crystal & space group & case & method & remark & result & experiment \\
\hline
HfPdCu4 & F-43m & - & DFT (r2SCAN) & - & electron-phonon coupling constant λ 0.153; electronic mean free path ℓ at 300 K 13.69 nm & - \\
tetragonal NiCo2In3 & P4/mmm & - & HSE12s & - & net spin moment 0.64 μB per atom & - \\
tetragonal YTi2N3 & I4/mmm & at 6 gigapascals & DFT (r2SCAN) & - & mean atomic volume 11.0 Å³ per atom & - \\
B19 MoPt & - & uniaxially strained by -0.5% along [001] & DFT (r2SCAN) & - & mean atomic volume 15.1 Å³ per atom & - \\
monoclinic Na2PdO3 & C2/m & - & DFT (LDA) & - & ΔEf -1.43 eV per atom & - \\
Au5Ag & P-62m & +2.25% shear strain between [0001] and [11-20] & PET-OMAD-S (machine-learned potential) & without LO-TO splitting & highest optical phonon frequency at Γ 150 1/cm & - \\
tetragonal TaNb2Mo2Rh & I4mm & at 8 gigapascals & PET-OMAD-S (machine-learned potential) & - & mean atomic volume 15.6 Å³ per atom & - \\
tetragonal Y3ZnAlIn & I4/mmm & - & SG4 & - & mean atomic volume 23.5 Å³ per atom & - \\
tetragonal BaCuAlSi2 & I-4m2 & uniaxial strain ∥ [001]: +1.6%, transverse dimensions constant & N12-SX & - & DOS near EF (about ±0.2 eV) 0.150 states/eV per atom & - \\
Ru5PdSi4 & P4/mmm & - & HISS & - & DOS near EF (about ±0.2 eV) 0.318 states/eV per atom & - \\
tetragonal VMnAl & I4mm & - & LAK & - & mean atomic volume 13.0 Å³ per atom & - \\
orthorhombic Cu2SiS3 & Imm2 & - & MACE-MPA-0 (machine-learned potential) & - & softest optical mode frequency at q = 0 (negative if unstable) 72.96 1/cm & - \\
orthorhombic CdP2 & - & +1.2% (001) biaxial strain & TASK & - & calculated minimum direct energy gap 2.459 eV & unstrained CdP2 (P43212): band gap 2.02 eV (single crystal, 293 K) \\
monoclinic Cd2Hg3STe4 & Cm & uniaxially strained by -2.4% along [010] & DFT (r2SCAN) & without LO-TO splitting & highest optical phonon frequency at Γ 255 1/cm & - \\
tetragonal ScZnPO & P4/nmm & - & DFT (PBEsol) & - & me* 1.28 m_0 & - \\
hexagonal Ba3MgO4 & P63/mmc & - & AM05 & - & mean atomic volume 18.4 Å³ per atom & - \\
tetragonal Ti2Pt & I4/mmm & - & DFT (r2SCAN) & - & softest optical mode frequency at q = 0 (negative if unstable) 142.5 1/cm; phonon-limited basal-plane resistivity at 300 K 16.66 μΩ cm; 300 K lattice-scattering resistivity along c 28.00 μΩ cm; electron-phonon coupling constant λ 0.437; electronic mean free path ℓ at 300 K 5.795 nm & - \\
monoclinic La8Se11S & Pm & - & hybrid DFT (HSE06) & - & mean S–neighbor distance (5 nearest neighbors) 3.027 Å; mean Se–neighbor distance (5 nearest neighbors) 3.097 Å & - \\
monoclinic CuInSe2 & Pm & at 0.5 gigapascals & DFT (LDA) & - & mean atomic volume 21.5 Å³ per atom & CuInSe2 (I-42d) at ambient pressure: volume 24.26 Å³/atom (diffraction) \\
InGa3NSb3 & Cm & - & DFT (r2SCAN) & without LO-TO splitting & highest optical phonon frequency at Γ 635 1/cm & - \\
BaNi3Cu2 & P6/mmm & - & DFT (r2SCAN) & - & mean atomic volume 15.3 Å³ per atom & - \\
hexagonal La2Co2I & P-6m2 & - & SCAN & - & calculated band gap Eg 0.00 eV & - \\
LaCuS2 & R-3m & - & hybrid DFT (HSE06) & - & calculated band gap Eg 3.36 eV & - \\
Fe2Ni3Cu & P4/mmm & - & DFT (r2SCAN) & - & mean atomic volume 11.1 Å³ per atom & - \\